First-principles data

With GFN1-xTB (tight binding), we obtain for CuPt-ordered In2PAs [R3m] (at 1 GPa) a volume of 26.8 Å³ per atom.

With vdW-DF-cx, we obtain for h-boron nitride [P63/mmc] (-1% uniaxial strain along [1-100]) a volume of 8.7 Å³ per atom. Experiment gives unstrained BN (P63/mmc) a volume of 9.04 Å³/atom (diffraction).

Calculations on TiMoN2 [P-3m1] (P-3m1 order with 62% unlike pairs) with MACE-MPA-0 (machine-learned potential) yield a bulk modulus of 341 GPa.

With GGA-PBE, we obtain for WMo [R-3m] a density of 14.19 g/cm³, a mean distance to the nearest neighbour of 2.725 Å, a lattice constant a of 2.997 Å, a lattice constant c of 12.63 Å and a shortest distance from W to another atom of 2.725 Å.

Calculations on Li2NbSbO6 [R3] with GGA-PBE yield a volume of 11.7 Å³ per atom.

With GGA-PBEsol, we obtain for a 2D sheet of vanadium disulfide a lowest optical phonon at the zone centre (negative if imaginary) of 207.6 cm⁻¹.

Calculations on PbWSe4 [I41/a] with PET-OMAD-S (machine-learned potential) (remark: without LO-TO splitting) yield a highest zone-center phonon of 299 cm⁻¹.

Calculations on a 2D sheet of MnCdCl4 with GGA-PBE yield a largest spin moment on one atom of 4.324 μB.

Calculations on PbAs [P-6m2] with LDA yield a volume of 23.5 Å³ per atom.

Calculations on SrAsFeMnO6 [R3] with PET-OMat-S (machine-learned potential) (remark: not the ground state) yield a lowest optical phonon at the zone centre (negative if imaginary) of 93.18 cm⁻¹.

With GGA-PBEsol, we obtain for Sr2ZrRuO6 [I4/m] a magnetic moment of 0.20 μB per atom.

With GGA-PBEsol, we obtain for δ-tungsten mononitride [P-6m2] (-0.5% uniaxial strain along [1-100]) a lowest optical phonon at the zone centre (negative if imaginary) of 481.0 cm⁻¹.